First-principles data

CsAs3O6 (P-3m1) by r2SCAN+rVV10 → theoretical band gap 2.5 eV
AsBH₂ (#198) by HSE06 → theoretical band gap 4.2 eV
Na3AlF6 (Fm-3m) by HSE06 → theoretical band gap 8.3 eV
Mg5SeS4 (R-3m) by r2SCAN+rVV10 → theoretical band gap 2.7 eV
AlKTe₂ (#119) by HSEsol → theoretical band gap 1.9 eV
Cu4O3 (I41/amd) by r2SCAN+rVV10 → theoretical band gap 0.6 eV [experiment: Cu4O3 (I41/amd): band gap 1.5 eV (film, optical absorption)]
I₅Sn₂Tl (#140) by HSE06+D3 → theoretical band gap 1.9 eV [experiment: band gap 2.14 eV (indirect)]
Li2FeW2O8 (P-1) by r2SCAN+U → theoretical band gap 2.2 eV
AlNaTe₂ (#152) by HSEsol → theoretical band gap 2.9 eV
PtZr₂ (#227) by r2SCAN → theoretical band gap 0.0 eV
BiCaI₃ (#12) by r2SCAN+rVV10 → theoretical band gap 1.0 eV
Au₂Mn₆Sn (#129) by r2SCAN → theoretical band gap 0.0 eV
BBe₃N₃ (#194) by r2SCAN → theoretical band gap 3.2 eV
Cu₂HgS₂ (#14), non-spin-polarized by r2SCAN → theoretical band gap 0.6 eV
Cl₂CsKO₈ (#166) by HSE06 → theoretical band gap 7.8 eV
Na₂O₃Ti (#15) by r2SCAN → theoretical band gap 3.8 eV